Q: What does r2SCAN meta-GGA give for VAu8Al2 (Cm)?
A: The calculated SOC-corrected band gap is 0.00 eV.

Q: What does r²SCAN+rVV10 give for Ag₃HfTe₄ (P4̄3m)?
A: The Ag 4d orbital occupancy per atom is 9.8, the occupied Ag 4d band center relative to the Fermi level is -4.16 eV, the Hf 5d orbital occupancy per atom is 3.0, the occupied Hf 5d band center relative to the Fermi level is -2.02 eV, the Te 5s orbital occupancy per atom is 1.8 and the occupied Te 5s band center relative to the Fermi level is -10.76 eV.

Q: What does r²SCAN+rVV10 give for C₆H₈CaN₂O₈S₂ (P1̄)?
A: The C24 is 9.4 GPa, the C25 is 3.7 GPa, the C26 is 5.2 GPa, the C34 is 23.3 GPa, the C35 is 16.1 GPa and the C36 is 7.3 GPa.

Q: What does r²SCAN+U give for NiFe2(PO4)2 (P21)?
A: The average Bader volume of Ni is 9.4 Å^3, the average Bader volume of Fe is 10.3 Å^3, the average Bader volume of P is 2.8 Å^3 and the average Bader volume of O is 13.9 Å^3.

Task: estimate the r²SCAN+U result for PaNbMoO6 (P-31c).
Answer: hole eff. mass (ab plane) 2.3 m0 and effective hole mass along the crystallographic c axis 2.1 m0

Task: estimate the r2SCAN meta-GGA result for Nd₂Co₂SiC (Immm).
Answer: cell volume per atom 17.7 Å³ per atom
Experiment gives Nd2Co2SiC (Immm) a volume of 17.99 Å³/atom (296 K, diffraction).

Task: estimate the r²SCAN+U result for V3W(PO4)6 (P1).
Answer: m*_DOS (electrons) 12 m0, conduction-band effective DOS at room temperature 1e+21 per cm³, CB1–CB2 separation within the CBM spin channel 0.01 eV, opposite-spin CB edge relative to the overall CB minimum 0.73 eV, hole effective mass mp* 31 m0 and density-of-states mass md* for holes 12 m0

Task: estimate the r2SCAN meta-GGA result for La2GeSi3 (Fmmm).
Answer: imaginary part of the interband dielectric function at 3 eV 8.9 and imaginary part of the interband dielectric function at 5 eV 7.8

Task: estimate the r2SCAN meta-GGA result for Mg11Cu4Zn9 (Cmmm).
Answer: EFG tensor eigenvalue Vzz for Cu 1.48 ×10²¹ V/m², EFG asymmetry (Cu) 0.54, absolute value of the nuclear quadrupole coupling constant of copper 7.85 MHz and highest nuclear quadrupole resonance frequency of copper 4.11 MHz

Q: What does r²SCAN+rVV10 give for VO(S₂O₇)(SO₄) (P1̄)?
A: The C44 is 6.9 GPa, the C55 is 35.3 GPa, the C66 is 13.4 GPa, the C14 is -2.3 GPa, the C15 is -7.1 GPa and the C16 is -7.0 GPa.

Task: estimate the r2SCAN meta-GGA result for Ti₅AlSb₃ (P6₃/mcm).
Answer: (ρλ)_max (worst transport axis) 28.6 ×10⁻¹⁶ Ω m²

Task: estimate the r2SCAN meta-GGA result for GdCuGe (P63/mmc).
Answer: NN Cu–Ge separation 2.43 Å and NN Gd–Cu separation 3.09 Å

Q: What does r²SCAN+U give for Sr₅Ti₅O₁₃ (P1̄)?
A: The effective mass of electrons at an angle of 29° to [110] is 0.70 m0, the effective mass of electrons at an angle of 16° to [011] is 1.2 m0 and the effective mass of electrons at an angle of 17° to [11̄1] is 4.0 m0.

Task: estimate the r2SCAN meta-GGA result for V₅Ge₃C (P6₃/mcm).
Answer: average Bader volume of V 10.0 Å^3, average Bader volume of Ge 18.1 Å^3 and average Bader volume of C 10.2 Å^3

Task: estimate the r2SCAN meta-GGA result for CaNi₆Sb₄ (P6̄m2).
Answer: NN Ni–Sb separation 2.48 Å and NN Ca–Sb separation 3.07 Å

Task: estimate the r2SCAN meta-GGA result for Na4BeAlSi4O12Cl (I-4).
Answer: slope of Eg versus pressure 62.1 meV/GPa, calculated band gap volume deformation potential -3.85 eV, calculated V(∂Eg^dir/∂V) -3.60 eV and modulus of hydrostatic compression 61.9 GPa
In the lab, it shows a bulk modulus of 62 GPa (tugtupite).